First-principles data

- chalcopyrite zinc germanium phosphide, neutral point defect V_P, 32 atoms per supercell, pure elements as reference: PET-OMat-S+D3(BJ) (machine-learned potential) formation energy E_f 2.0 eV
- BN (boron nitride), point defect Si_B in a sheet, 1/16 substitution: RPBE E_vac − E_CBM 2.7 eV
- Ga₂TeSe, two-dimensional crystal: PBE (remark: doubtful) E_vac − E_CBM 4.4 eV
- WMoTe₄ (#51), two-dimensional crystal, number of layers: 1: HSE06@PBE computed Eg (direct) 1.618 eV
- CoPtAgAl (F-43m), (110) surface, 8.6 Å film: MACE-MPA-0 (machine-learned potential) E_surf 1.1 J m-2
- Ga₇AlAs₈ (#6), neutral point defect As_Ga (site 5 of 5), supercell of 32 atoms: r2SCAN avg. 1NN radial relaxation around the defect (+ outward, − inward) 0.144 Å, largest displacement magnitude among host-lattice atoms 0.165 Å
- TiTa₂Nb₂N₅ (#139): PBEsol lattice parameter a 3.068 Å, unit-cell edge length c 21.83 Å
- galena (PbS) (Fm-3m), (001) surface, 15.0 Å film: HSE06 ionization potential (IP) 4.8 eV [observed: PbS (Fm-3m): ionisation energy 5 eV (photoemission threshold)]
- Pb₃SeTe₂ (#139), (110) slab, d_slab = 6.3 Å: PBEsol ionization potential (IP) 4.4 eV
- CdZnSe₂ (#115), neutral point defect Cd_Zn, biaxially strained by +3% in the (001) plane, cell of 32 atoms: PBEsol avg. 1NN radial relaxation around the defect (+ outward, − inward) 0.158 Å, largest displacement magnitude among host-lattice atoms 0.158 Å
- Nb2C (P-3m1), S substituting for C, 16.7% S: PBEsol density of states within about 0.4 eV of the Fermi energy 0.485 states/eV per atom
- Mg₃Pt₂Al (#227): revTPSS density of states within about 0.4 eV of the Fermi energy 0.371 states/eV per atom
- β-silicon nitride, point defect S_N (site 1 of 2), 1/24 substitution: r²SCAN+rVV10 energy of substitution 6.1 eV
- LuVS6 (Pm): vdW-DF-cx density of states within about 0.2 eV of the Fermi energy 0.288 states/eV per atom
- AgRhO₂ (#194), (101̄0) slab, d_slab = 7.9 Å: PW91 ionization potential (IP) 4.7 eV
- AlBN₂ (#156), point defect Zn_Al, 1/9 substitution: PBEsol (remark: doubtful: the moment doesn't fit the electron count, so bands are partly filled on this k-mesh) total spin magnetic moment of the cell 0.776 μ_B, maximum site-projected spin moment 0.103 μ_B
- zinc metagermanate ilmenite, point defect Ga_Zn, 1/8 substitution: PBE lattice parameter a 5.071 Å, unit-cell edge length c 14.08 Å, doped-site bond distance d_avg, averaged over the 3 nearest neighbours 1.979 Å, volume change per atom 1.083 %
- MgZnSi₂O₆ (#146), neutral point defect Zn_Mg, 40 atoms per supercell, pure elements as reference: PBEsol formation energy E_f 3.0 eV
- ScHf₃N (#63): PBEsol computed E_gap 0.0 eV
- Cs₂PdI₂F₄ (#12), (100) slab, d_slab = 8.8 Å: PBE average nearest-neighbor distance 2.391 Å, film thickness measured between the outermost atomic centers 6.776 Å, shortest interatomic distance 1.969 Å
- BaHg (#221): SCAN density of states within about 0.4 eV of the Fermi energy 0.726 states/eV per atom
- orthorhombic magnesium silicon nitride (#33), (010) slab, d_slab = 12.9 Å: r2SCAN (remark: doubtful: it includes the strain energy of another functional's geometry) E_surf 2.2 J m-2
- LiF (lithium fluoride), (001) slab, d_slab = 9.8 Å: PBE+D3(BJ) E_surf 0.7 J m-2 [observed: LiF (Fm-3m): surface energy 0.34 J/m² (single crystal)]
- orthorhombic cesium lead bromide, (010) slab, d_slab = 4.5 Å: SevenNet-0 (machine-learned potential) E_surf 0.1 J m-2
- Ba₂CdAs₂ (#36): WC computed E_gap 0.4 eV
- HfTiC₂ (#166), (112̄0) slab, d_slab = 7.8 Å: LDA work function 4.1 eV
- monoclinic hafnium oxide (#14): PBEsol cell volume per atom 11 Å^3/atom [observed: volume 11.53 Å³/atom (diffraction)]
- Ta₃Nb₃P₂N₄ (#1): PET-OMat-S (machine-learned potential) enthalpy of formation -0.8 eV per atom
- skippenite (Bi₂Se₂Te): r²SCAN+D3(BJ) computed Eg (direct) 0.994 eV [observed: Bi2Se2Te (alloy, R-3m): band gap 0.25 eV (ARPES at 10-80 K)]
- Ta₂WC₃ (#11), neutral point defect V_W, 24 atoms per supercell, pure elements as reference: MACE-MPA-0 (machine-learned potential) formation energy E_f 1.8 eV
- Al₂PAs (#156), point defect S_P (site 3 of 3), 1/12 substitution: LDA computed widest band gap in the vicinity of the Fermi level 0.889 eV, computed gap between the highest occupied and lowest unoccupied levels 0.000 eV
- Mg₂Zn₃O₅ (#160): MACE-MPA-0 (machine-learned potential) enthalpy of formation -2.0 eV per atom